Calculated properties

Sn7Si [Cm, #8]
functional: LDA
remark: doubtful: it includes the strain energy of another functional's geometry
formation energy per atom: 0.08 eV atom⁻¹

MgSb2TiS6 [R3, #146]
functional: PBEsol
formation energy per atom: -0.80 eV atom⁻¹

YIn2N3 [P-3m1, #164]
functional: MACE-MPA-0 (machine-learned potential)
formation energy per atom: -0.39 eV atom⁻¹

SnGe4Se5 [I4/mmm, #139]
functional: r2SCAN
remark: doubtful: it includes the strain energy of another functional's geometry
formation energy per atom: -0.18 eV atom⁻¹

HfSiO4 [Cmmm, #65]
functional: GW (G₀W₀@PBE)
theoretical energy band gap: 3.67 eV
experimental value: HfSiO4 (amorphous): band gap = 6.0 eV

ZrLi [P4/nmm, #129]
functional: rev-vdW-DF2
average DOS within approximately ±0.2 eV of the Fermi level: 0.750 states/eV per atom
average band velocity magnitude at EF: 2.569 10⁵ m/s

AgIn2 [R3m, #160]
functional: SCAN
average DOS within approximately ±0.2 eV of the Fermi level: 0.366 states/eV per atom

w-BN, +1.5% axial strain in the [11-20] direction
functional: non-SCC DFTB (tight binding)
cell volume per atom: 6.5 Å³/atom
experimental value: unstrained BN (F-43m): volume = 5.91 Å³/atom (diffraction)

NbW3Mo2 [Amm2], +0.75% uniaxial strain along [010]
functional: rSCAN
average DOS within approximately ±0.2 eV of the Fermi level: 0.420 states/eV per atom

Hf2Sn2SeS7 [P1, #1], (001)-plane biaxial strain: +1.5%
functional: GLLB-SC
hole effective mass (harmonic mean over directions): 0.742 m₀

cassiterite (SnO2), initial symmetry Pnnm
functional: MACE-MPA-0 (machine-learned potential)
G_Hill: 84.54 GPa
modulus of elasticity (Hill average): 218.2 GPa
elastic stiffness constant C11: 218.8 GPa
elastic stiffness constant C12: 139.2 GPa
elastic stiffness constant C13: 130.0 GPa
elastic stiffness constant C33: 355.1 GPa
experimental value: shear modulus = 101 GPa (single crystal, Voigt-Reuss-Hill average of ultrasonic elastic constants), Young's modulus = 263 GPa (298 K), C11 = 262 GPa (single crystal, ultrasonic pulse superposition), C12 = 177.2 GPa (cassiterite (rutile structure), 298 K), C13 = 156 GPa (single crystal, ultrasonic pulse superposition), C33 = 449.6 GPa (single crystal)

TaSnSe4 [P-3m1, #164], fixed VSnSe4 cell
functional: PBE+D3(BJ)
average DOS within approximately ±0.2 eV of the Fermi level: 0.332 states/eV per atom

Cs2AuAsCl6 [P4/mmm]
functional: PET-MAD-S 1.6 (machine-learned potential)
remark: without LO-TO splitting
highest Γ-point phonon frequency: 247 cm⁻¹

cristobalite-type BAsO4, ε_biax = +3% in the (110) plane, all other strains zero
functional: PBEsol
εs: 5.8

polydymite (Ni3S4)
functional: MACE-MPA-0 (machine-learned potential)
formation energy per atom: -0.38 eV atom⁻¹
experimental value: formation enthalpy = -301.1 kJ/mol (298.15 K, assessed value in thermochemical tables)

In3Ga2Sb2As3 [R3m, #160]
functional: SevenNet-0 (machine-learned potential)
elastic stiffness constant C44: 15.97 GPa

PbHgSSe [R3m, #160], pressurized to 2 GPa
functional: mBJ
theoretical energy band gap: 0.35 eV

RbKCa2F6 [Fm-3m, #225], +3% axial strain in the [001] direction
functional: HSE06@PBE
theoretical energy band gap: 8.44 eV

LiAgS [P4/nmm, #129]
functional: PBE+SOC
cell volume per atom: 16.3 Å³/atom

KBaMnO3 [Cmce]
functional: r2SCAN
magnetic moment: 0.67 μB per atom

Ag2GeS3 [Cmc21, #36]
functional: PBE0@PBE
theoretical energy band gap: 2.37 eV
experimental value: optical gap = 2.04 eV (extrapolated as for an indirect gap, at an unstated temperature, by diffuse reflectance, on a polycrystalline sample)

Al6P5As [P3m1]
functional: vdW-DF-C09
cell volume per atom: 21.3 Å³/atom

Nb [Im-3m]
functional: PBEsol
cell volume per atom: 17.4 Å³/atom
experimental value: volume = 18.07 Å³/atom (diffraction)

InB2N3, free-standing 2D crystal, uniaxially strained in-plane by +3%, normal to a shortest lattice vector, remaining dimensions unchanged
functional: HSE06
theoretical energy band gap: 4.27 eV

Al2PAs [R3m, #160]
functional: PET-OMat-S (machine-learned potential)
formation energy per atom: -0.55 eV atom⁻¹

double perovskite MgPb2TeO6 [Fm-3m, #225], ε_biax = +1.5% in the (001) plane, all other strains zero
functional: PBEsol
remark: without LO-TO splitting
highest Γ-point phonon frequency: 729 cm⁻¹
experimental value: unstrained MgPb2TeO6 (Fm-3m): highest zone-centre phonon = 761 cm⁻¹ (powder, Raman)

RhCuAl4 [P4/mmm, #123]
functional: MACE-MPA-0 (machine-learned potential)
minimum optical phonon frequency ω_min at the Γ point (imaginary modes negative): 97.27 cm⁻¹

cubic diamond (C), -2% axial strain in the [001] direction
functional: PBE
cell volume per atom: 5.6 Å³/atom
experimental value: unstrained C (Fd-3m): volume = 5.67 Å³/atom (323 K, diffraction)

Mo3NbC3Si [Immm, #71], fixed Ta3NbC3Si cell
functional: PBEsol
average DOS within approximately ±0.2 eV of the Fermi level: 0.783 states/eV per atom

InGaZnO4 [R3m]
functional: r²SCAN+rVV10
cell volume per atom: 11.6 Å³/atom

VCo2NiSi2 [Pmc21], +2.4% biaxial strain in the (001) plane
functional: PBE
longest Co–X distance (X = first-shell neighbor): 2.320 angstrom
strain perpendicular to the (001) plane: -3.027 %

spinel MnO2
functional: PBE
G_Hill: 67.58 GPa
modulus of elasticity (Hill average): 167.0 GPa
elastic stiffness constant C11: 168.2 GPa
elastic stiffness constant C12: 73.72 GPa
elastic stiffness constant C44: 85.93 GPa